Q: What does DFT-r2SCAN give for intermetallic NbPt₃ in Pmmn?
A: The mass per unit volume is 18.00 g/cm3, the energy above the lowest-energy combination of other phases is -77 meV atom⁻¹, the cohesive energy per atom is 6.59 eV per atom and the N(E_F) is 0.56 per eV per atom.

Task: estimate the HSE06+D3 result for WO₂Br₂ in Cc.
Answer: theoretical smallest direct gap 2.32 eV, mass per unit volume 5.72 g/cm3 and energy above the lowest-energy combination of other phases -33 meV atom⁻¹

Q: What does DFT-r2SCAN give for BaP2O6 in P212121?
A: The average volume per atom is 14.1 Å^3/atom.
As measured, it has a volume of 13.95 Å³/atom (293 K, diffraction).

Q: What does DFT-r2SCAN give for the sodium vanadium oxide Na₃VO₄ in P4̄3m?
A: The magnetic moment is 0.00 Bohr magnetons per atom.

Task: estimate the DFT-r2SCAN result for C15 ScIr2 in Fd-3m.
Answer: ΔE_f -0.81 eV per atom
In the lab, ScIr2 (Fd-3m) shows a formation enthalpy of -199 kJ/mol (by direct synthesis calorimetry).

Task: estimate the r²SCAN, for the best-conducting or the mean polarisation result for the sodium lithium copper sulfide Na₂Li₂Cu₄S₅ in R3̄m.
Answer: lowest plasmon resonance energy (max-conductivity or avg. polarization) 2.00 eV

Task: estimate the DFT-r2SCAN result for LiBa2(BO3)F2 in P-421m.
Answer: theoretical E_g 4.33 eV

Q: What does r²SCAN, for one domain at 0 K give for the potassium lead oxide K₂Pb₂O₃ in I2₁3?
A: The unsigned longitudinal piezoelectric modulus d in the c direction is 0.0 pC/N.

Q: What does r²SCAN+rVV10 give for KSi₄(SeH)₃Se₇ in R3?
A: The shear elastic modulus is 6.8 GPa and the elastic modulus is 16.9 GPa.

Q: What does DFT-r2SCAN give for WOI3 in Immm (remark: without LO-TO splitting)?
A: The highest Γ-point phonon frequency is 490 cm^-1.

Q: What does DFT-r2SCAN give for the hafnium zirconium oxide HfZrO₄ in P2₁/c?
A: The average volume per atom is 12.7 Å^3/atom.

Q: What does r²SCAN+rVV10 give for CsK₂BP₂ in I4/mmm?
A: The average volume per atom is 33.5 Å^3/atom.

Task: estimate the DFT-r2SCAN result for PdGaGe in F-43m.
Answer: magnetic moment 0.00 Bohr magnetons per atom

Task: estimate the DFT-HSE06 result for the lead tantalum oxide Pb₃Ta₄O₁₃ in R3m.
Answer: theoretical smallest direct gap 4.21 eV, theoretical band gap including spin-orbit coupling 3.92 eV, mass per unit volume 8.71 g/cm3 and energy above the lowest-energy combination of other phases 11 meV atom⁻¹

Q: What does DFT-PBEsol give for the strontium hafnium sulfide SrHf₃S₆ in C2/m (wavelength: 633, thickness: 10)?
A: The average C_abs/V of a small sphere in water (λ = 400–700 nm) is 10.1 μm² per μm³, the average C_abs/V of a small sphere in water (λ = 700–1350 nm) is 17.0 μm² per μm³ and the ⟨ε_2^inter⟩ (λ = 800–2500 nm) is 0.1.

Q: What does DFT-r2SCAN give for the lanthanum lead carbide La₅Pb₃C in P6₃/mcm?
A: The magnetic moment is 0.13 Bohr magnetons per atom.

Q: What does linear response in r²SCAN give for intermetallic NaInPb₆ in P6̄m2?
A: The r2SCAN electron-phonon coupling strength is 1.44.

Q: What does DFT-r2SCAN give for the vanadium chromium osmium silicide V₂CrOs₂Si in P3̄m1?
A: The magnetic moment is 0.02 Bohr magnetons per atom.

Q: What does a learned potential give for intermetallic NiCu₂Zn in P4/mmm (pair: Cu Ni)?
A: The MLIP-predicted minimum pair-swap energy ΔE_swap is 0.17 eV and the relative energy of the lowest alternative ordering in a small cell (MLIP) is 10 meV atom⁻¹.

Q: What does r²SCAN+rVV10 give for CaSiHF₇ in Cm?
A: The mass per unit volume is 2.79 g/cm3, the energy above the lowest-energy combination of other phases is 29 meV atom⁻¹ and the cohesive energy per atom is 4.91 eV per atom.

Task: estimate the DFT-HSE06 result for NbI₂Cl₃ in C222₁.
Answer: theoretical smallest direct gap 1.78 eV

Q: What does r²SCAN with independent particles and HSE06's gap, at 589 nm give for NbOBr₂F in Imm2 (gap: HSE06, wavelength: 589, thickness: 500)?
A: The optical constant n at 589 nm is 2.35 and the birefringence value (Δn) at λ = 589 nm is 1.125.

Task: estimate the DFT-r2SCAN result for pyroxene CaZnGe₂O₆.
Answer: m_e* 0.37 m0

Task: estimate the r²SCAN+rVV10 result for BaAgF5 in I-4m2.
Answer: mass per unit volume 4.30 g/cm3, energy above the lowest-energy combination of other phases 181 meV atom⁻¹ and cohesive energy per atom 3.77 eV per atom